Computed values

| Formula | Symmetry | Case | experiment | Theory | Remark | Result |
|---|---|---|---|---|---|---|
| CNNbTa | No. 25 | - | - | PET-OMat-S (machine-learned potential) | - | Voigt–Reuss–Hill shear modulus 184.9 GPa; E$_{VRH}$ 460.2 GPa; Poisson's ratio ν$_H$ in the Hill approximation 0.245; aggregate compressional wave velocity V$_P$ 7.056 km/s; transverse elastic wave velocity in the polycrystal 4.102 km/s; Debye temperature from elastic constants 603.3 K |
| GeS$_2$Se$_2$Sn | No. 6 | - | - | r2SCAN+D3(BJ) | - | Voigt–Reuss–Hill shear modulus 22.16 GPa; E$_{VRH}$ 55.24 GPa; Poisson's ratio ν$_H$ in the Hill approximation 0.246 |
| N$_3$Sc$_2$Y | No. 11 | - | - | PET-OMat-S (machine-learned potential) | - | Voigt–Reuss–Hill shear modulus 132.5 GPa; E$_{VRH}$ 316.9 GPa; Poisson's ratio ν$_H$ in the Hill approximation 0.196; aggregate compressional wave velocity V$_P$ 8.502 km/s; transverse elastic wave velocity in the polycrystal 5.228 km/s; Debye temperature from elastic constants 738.0 K |
| FI$_2$NiV | No. 12 | - | - | MACE-MPA-0 (machine-learned potential) | doubtful: it relaxed to a cell whose proportions differ from the given one's by over 8% | Voigt–Reuss–Hill shear modulus 14.64 GPa; E$_{VRH}$ 38.94 GPa; highest Gamma-point phonon wavenumber of the calculated cell 409.5 cm^-1 |
| double perovskite AgCs$_2$F$_6$In | - | - | - | PBE | - | Voigt–Reuss–Hill shear modulus 13.51 GPa; E$_{VRH}$ 36.41 GPa; second-order elastic constant C$_{11}$ 58.96 GPa; second-order elastic constant C$_{12}$ 30.00 GPa; second-order elastic constant C$_{44}$ 12.91 GPa |
| MnPtSb | No. 215 | - | - | PET-OMat-S (machine-learned potential) | - | Voigt–Reuss–Hill shear modulus 25.31 GPa; E$_{VRH}$ 70.03 GPa; highest Gamma-point phonon wavenumber of the calculated cell 201.2 cm^-1; energy relative to the F-43m ordering 184.4 meV per atom; Poisson's ratio ν$_H$ in the Hill approximation 0.384; aggregate compressional wave velocity V$_P$ 3.671 km/s |
| As$_4$Na$_4$NiPd | No. 12 | - | - | PET-OMat-S (machine-learned potential) | - | Voigt–Reuss–Hill shear modulus 14.12 GPa; E$_{VRH}$ 36.29 GPa; Poisson's ratio ν$_H$ in the Hill approximation 0.285; aggregate compressional wave velocity V$_P$ 3.364 km/s; transverse elastic wave velocity in the polycrystal 1.843 km/s; Debye temperature from elastic constants 217.5 K |
| Fe$_2$Ni | No. 12 | - | - | MACE-MPA-0 (machine-learned potential) | - | Voigt–Reuss–Hill shear modulus 53.85 GPa; E$_{VRH}$ 144.7 GPa |
| Ag$_4$CuInSn$_2$ | No. 6 | - | - | PET-OMat-S (machine-learned potential) | - | Voigt–Reuss–Hill shear modulus 12.75 GPa; E$_{VRH}$ 35.81 GPa; Poisson's ratio ν$_H$ in the Hill approximation 0.404; aggregate compressional wave velocity V$_P$ 3.002 km/s; transverse elastic wave velocity in the polycrystal 1.205 km/s; Debye temperature from elastic constants 149.6 K |
| C$_3$CrTa$_2$ | No. 71 | - | - | SevenNet-0 (machine-learned potential) | - | Voigt–Reuss–Hill shear modulus 117.5 GPa; E$_{VRH}$ 311.3 GPa; Poisson's ratio ν$_H$ in the Hill approximation 0.325; aggregate compressional wave velocity V$_P$ 6.203 km/s; transverse elastic wave velocity in the polycrystal 3.161 km/s; Debye temperature from elastic constants 480.2 K |
| CdI2-type HfS$_2$ | - | - | - | PBE+D3(BJ) | - | Voigt–Reuss–Hill shear modulus 28.34 GPa; E$_{VRH}$ 68.50 GPa; second-order elastic constant C$_{11}$ 144.1 GPa; second-order elastic constant C$_{12}$ 26.01 GPa; second-order elastic constant C$_{13}$ 8.02 GPa |
| Al$_2$HfMgO$_6$ | No. 123 | - | - | MACE-MPA-0 (machine-learned potential) | - | Voigt–Reuss–Hill shear modulus 118.6 GPa; E$_{VRH}$ 296.9 GPa; second-order elastic constant C$_{11}$ 348.2 GPa; second-order elastic constant C$_{12}$ 118.8 GPa; second-order elastic constant C$_{13}$ 120.2 GPa; second-order elastic constant C$_{33}$ 376.9 GPa |
| FeRhAsBi | P3m1 | - | - | PET-OMat-S (machine-learned potential) | not the ground state | Voigt–Reuss–Hill shear modulus 29.48 GPa; E$_{VRH}$ 77.64 GPa; second-order elastic constant C$_{11}$ 94.16 GPa; second-order elastic constant C$_{12}$ 43.86 GPa; second-order elastic constant C$_{13}$ 63.24 GPa; second-order elastic constant C$_{33}$ 126.7 GPa |
| AlN$_2$Sc | No. 156 | lattice fixed to that of InAlN$_2$ | - | SevenNet-0 (machine-learned potential) | - | Voigt–Reuss–Hill shear modulus 62.37 GPa; E$_{VRH}$ 160.6 GPa; second-order elastic constant C$_{11}$ 216.6 GPa; second-order elastic constant C$_{12}$ 78.79 GPa; second-order elastic constant C$_{13}$ 76.49 GPa; second-order elastic constant C$_{33}$ 239.7 GPa |
| zinc-blende GaSb | No. 216 | - | shear modulus 35.4 GPa (zincblende, isotropic polycrystal average), Young's modulus 76 GPa (sphalerite), C11 88.39 GPa (single crystal, 298 K), C12 40.4 GPa (single crystal, 298 K, adiabatic), C44 43.16 GPa (298 K, ultrasonic wave velocities), Poisson's ratio 0.248 (isotropic average of measured elastic constants) | LDA | - | Voigt–Reuss–Hill shear modulus 34.59 GPa; E$_{VRH}$ 86.04 GPa; second-order elastic constant C$_{11}$ 88.72 GPa; second-order elastic constant C$_{12}$ 39.60 GPa; second-order elastic constant C$_{44}$ 43.50 GPa; Poisson's ratio ν$_H$ in the Hill approximation 0.244 |
| Cd$_4$O$_5$Zn | No. 166 | - | - | SevenNet-l3i5 (machine-learned potential) | - | Voigt–Reuss–Hill shear modulus 37.70 GPa; E$_{VRH}$ 103.4 GPa; second-order elastic constant C$_{11}$ 176.1 GPa; second-order elastic constant C$_{12}$ 115.7 GPa; second-order elastic constant C$_{13}$ 103.5 GPa; second-order elastic constant C$_{33}$ 206.3 GPa |